Simulation summary

PBEsol gives B7N6P (I-4m2) (+2.25% biaxial strain in the (001) plane, other dimensions held) a mean nearest-neighbour distance of 1.630 Å, a min. B–1NN distance of 1.608 Å and a longest B bond length in the first coordination shell of 1.615 Å.
r2SCAN predicts that MgZn3Te4 (Amm2) (-0.75% biaxial strain in the (001) plane) has a calculated minimum direct band gap of 1.798 eV. In the lab, unstrained MgZn3Te4 (alloy, F-43m) shows a band gap of 2.4 eV (UV-vis-NIR transmittance).
PBEsol predicts that Al₈Cu₃Co₃Rh₂ (Pmm2) (+3.38% shear strain between [100] and [010]) has a total magnetic moment per atom of 0.04 Bohr magnetons per atom.
LDA gives Al₂NiCo (P4/mmm) an E_f of -0.68 eV/atom.